Calculated properties

MgZn2O3 (space group R3) (at 15 GPa) was studied in PBE, where its mean electron mass equals 0.26 m_e.

Within PBEsol, VAu<sub>7</sub> (space group Fm-3m) is found to have a net moment of 0.42 μB/atom.

TiCuAs (space group P6<sub>3</sub>/mmc) was studied in PBE, where its energy of formation equals -0.35 eV/atom.

Within PBEsol, LiNbO<sub>3</sub> (space group C2/m) is found to have a volume of 11.9 Å³/atom. As measured, LiNbO3 (R3c) has a volume of 10.62 Å³/atom (300 K, diffraction).

Within SCAN, Cr<sub>3</sub>GaP (space group Pm-3m) (remark: doubtful) is found to have a volume of 16.3 Å³/atom.

Within r2SCAN+D3(BJ), GaAl<sub>2</sub>As<sub>2</sub>P (space group Cm) (+3.6% uniaxial strain along [100]) is found to have a hole mass (harmonic mean over directions) of 0.254 m_e, an energy relative to the unstrained cell of 12.26 meV/atom and a uniaxial stress, positive in tension of 4.998 GPa.

CoNi<sub>2</sub>B<sub>3</sub> (space group C2/m) (at 6 GPa) was studied in r2SCAN, where its volume equals 7.7 Å³/atom.

TiCoSi (space group Pnma) (+1.2% shear strain between [100] and [010]) was studied in PBEsol, where its calculated band gap equals 0.00 eV.

Within PET-OMAD-S (machine-learned potential), ordered Hf<sub>0.6</sub>Ti<sub>0.4</sub>N (space group R-3m) (+2% uniaxial strain along [0001]) is found to have a volume of 10.6 Å³/atom.

CdMnTi<sub>2</sub>O<sub>6</sub> (space group R3) (-0.75% biaxial strain in the (0001) plane) was studied in LDA, where its largest spin moment on one atom equals 4.614 μB.

stannite-type Cu<sub>2</sub>ZnSnSe<sub>4</sub> (-0.75% biaxial strain in the (100) plane) was studied in PBEsol, where its energy relative to the unstrained cell equals 0.600 meV/atom and its mean in-plane stress, positive in tension equals -0.530 GPa.

Zr<sub>6</sub>CB<sub>5</sub> (space group C2/m) was studied in SevenNet-l3i5 (machine-learned potential) (remark: without LO-TO splitting), where its top optical phonon equals 544 cm-1.

AlB<sub>2</sub>PAs<sub>2</sub> (space group P3m1) was studied in PBEsol, where its energy of formation equals -0.09 eV/atom.

CdZn3O4 (space group P-43m) was studied in PBE, where its calculated band gap equals 0.40 eV. Experimentally, CdZn3O4 (alloy, P63mc) has a band gap of 2.46 eV (film, near-band-edge luminescence).

ordered Sn<sub>0.5</sub>Si<sub>0.5</sub>O<sub>2</sub> (space group P6<sub>3</sub>mc) was studied in PBEsol (remark: doubtful), where its hole mass (harmonic mean over directions) equals 2.757 m_e.

Ta2Ag (space group P-3m1) was studied in MACE-MPA-0 (machine-learned potential), where its volume equals 17.9 Å³/atom.

Within HSE06@PBE, Li<sub>4</sub>SnS<sub>3</sub>O (space group Cmc2<sub>1</sub>) is found to have a calculated band gap of 2.75 eV.

GaVC2 (space group P3m1) (+2% biaxial strain in the (0001) plane) was studied in PET-OMAD-S (machine-learned potential), where its energy relative to the unstrained cell equals 8.439 meV/atom and its mean in-plane stress, positive in tension equals 5.486 GPa.

NbRu<sub>2</sub> (space group Fd-3m) was studied in PET-MAD-S 1.6 (machine-learned potential), where its lowest optical phonon at the zone centre (negative if imaginary) equals -99.64 cm⁻¹.

Bi<sub>2</sub>S<sub>2</sub>ICl (space group Pmn2<sub>1</sub>) was studied in r2SCAN+D3(BJ), where its energy of formation equals -0.74 eV/atom.

Within PBEsol, TiS<sub>2</sub> (space group P6<sub>3</sub>/mmc) (at 4 GPa) is found to have a density of 3.618 g/cm³, a mean distance to the nearest neighbour of 2.399 Å and a shortest distance from Ti to another atom of 2.399 Å. When TiS2 (P-3m1) at ambient pressure is measured, the density is 3.22 g/cm³ (approximate).

Nb4N5 (space group I4/m) (-1.5% biaxial strain in the (100) plane) was studied in PET-MAD-S 1.6 (machine-learned potential), where its volume equals 11.0 Å³/atom. In the lab, unstrained Nb4N5 (I4/m) shows a volume of 11.28 Å³/atom (diffraction).

Ti<sub>2</sub>CSi (space group R-3m) was studied in PBEsol, where its density equals 4.428 g/cm³, its mean distance to the nearest neighbour equals 2.247 Å, its lattice constant a equals 3.024 Å, its lattice constant c equals 19.30 Å and its mean distance from the Ti site to its 3 nearest neighbours equals 2.098 Å.

Within rSCAN, zincblende BeSe (-3.6% uniaxial strain along [111]) is found to have an energy relative to the unstrained cell of 12.09 meV/atom and a uniaxial stress, positive in tension of -6.271 GPa.